First-principles data

According to r2SCAN+rVV10, Nb$_{7}$W$_{6}$O$_{30}$ (niobium tungsten oxide) (space group #143) has a V/N of 13 A^3/atom.

At the rev-vdW-DF2 level, ClOY (space group #59) shows a conduction-band effective mass of 0.91 m_e.

According to LC-ωPBE, AgC4N3 (space group Ima2) (+1.6% biaxial strain in the (010) plane, other dimensions held) has a theoretical smallest valence-to-conduction band gap at the same k-point of 10.18 eV.

In experiments on TiO (Fm-3m), the volume is 9.89 Å³/atom (diffraction). According to SevenNet-l3i5 (machine-learned potential), TiO (titanium oxide) (space group #189) has a V/N of 10 A^3/atom.

At the v2-sregTM level, CHfN$_{3}$V$_{3}$ (space group #123) shows a theoretical bandgap energy of 0.0 eV.

At the TM level, Bi$_{6}$S$_{2}$Se$_{4}$Te$_{3}$ (space group #8) (remark: doubtful: it includes the strain energy of another functional's geometry) shows an E$_{f}$ of -0.3 eV per atom.

According to optB86b-vdW, the Ir-Fe-Zn compound IrFeZn$_{6}$ (space group #25) (remark: not the ground state) has a density of states N(E) averaged over approximately E$_{F}$ ± 0.2 eV of 0.571 states/eV per atom, a spin polarization near E$_{F}$ of -40.53 % and a maximum local spin moment of 2.035 Bohr magnetons.

At the DFT-PBEsol level, GeHf$_{2}$O$_{8}$Si (space group #115) (+1% (001) biaxial strain) (remark: without LO-TO splitting) shows a highest-frequency Γ mode without LO–TO splitting of 835 1/cm.

At the hybrid DFT (HSE06) level, SrCaV$_{2}$O$_{7}$ (strontium calcium vanadium oxide) (space group #5) shows an E$_{f}$ of -2.9 eV per atom.

According to OFR2, InAlS$_{2}$ (indium aluminum sulfide) (space group #62) has a theoretical smallest valence-to-conduction band gap at the same k-point of 1.350 eV.

At the DFT (r2SCAN) level, Mn2SnSe4 (space group I-42m) shows a K$_{0}$ of 28 GPa.

According to SOGGA, LaIn2BiSe4 (space group P2/m) has an E$_{f}$ of -0.8 eV per atom.

At the PBEsol+D3(BJ) level, LiCd$_{2}$InTe$_{4}$ (lithium cadmium indium telluride) (space group #121) shows a V/N of 32 A^3/atom.

At the SevenNet-l3i5 (machine-learned potential) level, LiVTe$_{2}$ (lithium vanadium telluride) (space group #164) shows a shear modulus (VRH average) of 6.42 GPa, a Young's modulus E in the Hill approximation of 18.09 GPa, an ω$_{max}$(Γ) of the simulation cell of 280.8 1/cm, a relative energy vs. P63/mmc ordering of 55.09 meV per atom, a Hill-averaged Poisson ratio of 0.409 and a longitudinal wave speed c$_{L}$ in a polycrystal of 2.751 km s⁻¹.

According to DFT-PBEsol, the Pt-Ni-Zn compound Pt$_{3}$NiZn (space group #63) (FM) has an E$_{f}$ of -0.3 eV per atom.

At the optPBE-vdW level, FeWO$_{4}$ (iron tungsten oxide) (space group #2) (cell parameters taken from CuWO$_{4}$) shows a net magnetic moment μ of 0.7 μ_B/atom.

At the DFT (LDA) level, Mg$_{3}$Y$_{3}$ZnSi$_{2}$ (magnesium yttrium zinc silicide) (space group #189) shows a density of states N(E) averaged over approximately E$_{F}$ ± 0.2 eV of 0.486 states/eV per atom.

At the SevenNet-0 (machine-learned potential) level, Cs3SO4F (space group I4/mcm) shows a K$_{0}$ of 22 GPa.

Experiment gives ScRh (phase not stated) a formation enthalpy of -0.979 eV/atom (298 K, high temperature calorimetry). According to DFT (r2SCAN), the Sc-Rh compound ScRh (space group #123) has an E$_{f}$ of -1.1 eV per atom.

According to DD-RSH-CAM, Cu2CdHfSe4 (space group I-42m) (-0.5% uniaxial strain along [001]) has a theoretical bandgap energy of 2.3 eV.

According to DFT-PBEsol, the Mn-Fe compound MnFe (space group #65) (-2.4% (010) biaxial strain) (remark: doubtful) has a net magnetic moment μ of 0.0 μ_B/atom.

At the optB88-vdW level, C$_{10}$H$_{18}$Br$_{2}$N$_{4}$S$_{2}$Sn (space group #2) (uniaxial strain ∥ [010]: +1.2%) (remark: doubtful: the cells may differ in a second way, such as a distortion that only some of them made, so their differences needn't come from the stated change) shows an orientationally averaged effective hole mass (harmonic average) of 5.119 m_e.

At the MEAM (force field) level, the Mn-Fe compound MnFe$_{3}$ (space group #123) shows a relative energy vs. Fm$\bar{3}$m ordering of 3.395 meV per atom.

In the lab, SnAu (Δ, P63/mmc) shows a formation enthalpy of -30.45 kJ/mol (273 K). At the PET-OMat-S (machine-learned potential) level, SnAu (space group Pm-3m) shows an E$_{f}$ of -0.1 eV per atom.